Ag<sub>3</sub>In<sub>2</sub> [Fddd]; r2SCAN meta-GGA; ΔH<sub>f</sub> 0.0 eV/atom
ScV<sub>2</sub> [P6/mmm], (0001) plane strained biaxially by +3%; rSCAN; electronic DOS in a window of about ±0.2 eV centered on the Fermi energy 0.810 states/eV per atom; Fermi velocity averaged over the Fermi surface 3.179 10⁵ m/s; energy relative to the unstrained structure 22.92 meV/atom; mean in-plane stress (negative in compression) 7.160 GPa
Cu<sub>2</sub>ScInO<sub>4</sub> [R-3m]; r2SCAN+D3(BJ)-ATM; atomic volume 13 Å³/atom
Ag<sub>3</sub>P<sub>11</sub> [Cm], (100) plane strained biaxially by -1%; DFT (PBEsol); atomic volume 20 Å³/atom; vs experimental value: unstrained Ag3P11 (Cm): volume = 20.31 Å³/atom (diffraction)